First-principles data

According to PBE0, TiO2 (Fd-3m, No. 227) (-1.5% biaxial strain parallel to (110)) has a calculated minimum direct energy gap of 5.702 eV. When unstrained TiO2 (anatase, I41/amd) is measured, the smallest direct gap is 3.5 eV.
According to PBEsol, Li4Ti2SiGeO10 (P-4m2, No. 115) (+3.6% biaxial strain parallel to (001)) has a volume of 11 A^3/atom.
At the r2SCAN level, CdHg2STe2 (P3m1, No. 156) shows a frequency of the lowest Γ-point optical mode (negative values denote imaginary frequencies) of 15.01 cm⁻¹.
According to PW91, HfZrNb2O8 (Pmm2, No. 25) (+1% (001) biaxial strain, out-of-plane dimension fixed) has an elastic strain energy of 4.170 meV/atom and an average of the two in-plane principal stresses (tension taken as positive) of 5.595 GPa.
According to PET-OMat-S (machine-learned potential), MoSiC2 (P6_3mc, No. 186) (+1% biaxial strain parallel to (10-10)) has an elastic strain energy of 2.481 meV/atom and an average of the two in-plane principal stresses (tension taken as positive) of 3.696 GPa.
According to r2SCAN, Be2InN2Cl (P-6m2, No. 187) has a calculated band gap of 1.2 eV.
According to r²SCAN+D3(BJ), W2Mo2SSe7 (Pm) (+4.5% biaxial strain in the (001) plane, other dimensions held) has an effective mass of electrons of 0.52 m0.
At the rVV10 level, PbSi2CGe2 (P3m1, No. 156) shows a lattice parameter along the a axis of 3.277 Å, a c lattice constant of 12.67 Å, a crystallographic density D_x of 5.930 g/cm3, a mean nearest-neighbor separation of 2.291 Å, a shortest bond length from Ge to its first coordination sphere of 2.412 Å and a longest Ge bond length in the first coordination shell of 2.532 Å.
At the r2SCAN level, AlGa2N3 (Imm2, No. 44) (pressurized to 8 GPa) shows a lattice parameter along the a axis of 3.116 Å, a lattice constant b of 9.347 Å, a c lattice constant of 4.401 Å, a crystallographic density D_x of 5.401 g/cm3, a mean nearest-neighbor separation of 1.884 Å and a mean distance between the nitrogen site and the 4 closest atoms of 1.908 Å.
According to PBE, Sr2TiVTe6 (P-3m1, No. 164) has a N(E) within ~0.2 eV of E_F of 0.884 states/eV per atom, a spin polarization near E_F of 43.75 % and a largest local magnetic moment (spin contribution) of 1.611 μ_B.
According to r2SCAN, NbRu2IrO8 (Imm2, No. 44) (pressurized to 10 GPa) has a relative volume variation of -3.366 %.
At the LDA level, BaSrSi4 (P2/m, No. 10) (+1.5% (010) biaxial strain, out-of-plane dimension fixed) shows a calculated band gap of 0.0 eV.
At the PBE level, wurtzite GaAs (P63mc) (+2.4% uniaxial strain along [11-20]) (remark: without LO-TO splitting) shows a highest phonon wavenumber at q = 0 (without LO–TO splitting) of 254 cm⁻¹. Experimentally, GaAs (P63mc) has a highest zone-centre phonon of 267 cm⁻¹ (nanostructure, Raman scattering at room temperature).
At the PET-OMAD-S (machine-learned potential) level, α-MoGe2 (+2.4% strain applied along the [100] axis) shows a volume of 16 A^3/atom. Measurements on unstrained MoGe2 (Pnma) find a volume of 15.65 Å³/atom (diffraction).
At the LDA (VWN) level, ScAlP2 (R-3m, No. 166) shows a N(E) within ~0.2 eV of E_F of 0.154 states/eV per atom and a mean Fermi velocity ⟨v_F⟩ of 4.840 10⁵ m/s.
According to PBE, Cu6InBi (Pmm2, No. 25) (-1.5% biaxial strain parallel to (001)) has a calculated band gap of 0.0 eV.